First-principles data

B2 ScAg(110) slab, 12.2 Å film by PBE → theoretical Eg 0.0 eV
LiNbO3 [C2/c], (001) surface, 9.8 Å film by r2SCAN+D3(BJ)-ATM → theoretical Eg 3.2 eV; vs experiment: bulk LiNbO3 (R3c): optical gap = 3.91 eV (UV absorption edge at an absorption coefficient of 20 cm-1)
Al₄Sb₃As [P4̄3m] by PBE → unit cell dimension a 6.107 Å
Y₃I₂Cl, ultrathin sheet by HSE06 → theoretical Eg 0.0 eV
GeSi₅ [P3m1], neutral interstitial hydrogen, 24-atom cell by r2SCAN+rVV10 (remark: doubtful: the moment doesn't fit the electron count, so bands are partly filled on this k-mesh) → net spin magnetization integrated over the cell 0.726 Bohr magnetons, max. atomic spin moment ms 0.118 Bohr magnetons
GaB2P3 [P3m1] by PBEsol → unit cell dimension a 3.391 Å, c lattice constant 8.513 Å
HfZrSe₄(112̄0) slab [R3̄m], 7.4 Å film by r²SCAN (remark: doubtful) → density of states within about 0.2 eV of the Fermi energy 0.193 states/eV per atom
MgSc₂Ga₂ [P4/mbm], cadmium substituting for gallium, 25% Cd by PBEsol → density of states within about 0.4 eV of the Fermi energy 0.755 states/eV per atom
hexagonal gallium(III) nitride(101̄0) slab, 11.2 Å film by PBE → valence band maximum below the vacuum level 5.7 eV; vs experiment: GaN (P63mc): ionisation energy = 7.5 eV (p-type; sum of electron affinity and band gap)
boron nitride [P6̄m2], neutral vacant nitrogen site (site 2 of 2), 48-atom cell, N-rich by rev-vdW-DF2 → E_f 7.9 eV
NiCu5 [C2/m], (100) surface, 4.1 Å film by r²SCAN → density of states within about 0.2 eV of the Fermi energy 0.407 states/eV per atom
Mn₂CoNiP₂(010) slab [P2₁/m], 6.8 Å film by PBEsol → net magnetic moment μ 1.0 μ_B/atom
LaYNb₂O₈ [C2] by SevenNet-0 (machine-learned potential) → θD^el 365.4 K
K₂ZrWO₆ [P4/mmm], nitrogen substituting for oxygen (next to 2 W), 8.33% N by PBEsol (remark: doubtful) → density of states within about 0.4 eV of the Fermi energy 0.229 states/eV per atom
La₂Y₃LuO₉ [Cm], neutral lutetium-on-yttrium antisite defect (site 3 of 3), 30-atom cell by PBE → theoretical maximum bandgap in the neighbourhood of the Fermi energy 3.629 eV, theoretical HOMO-LUMO gap 3.629 eV
In₅GaTe₅Se, ultrathin sheet by AM05 (remark: doubtful) → valence band maximum below the vacuum level 5.3 eV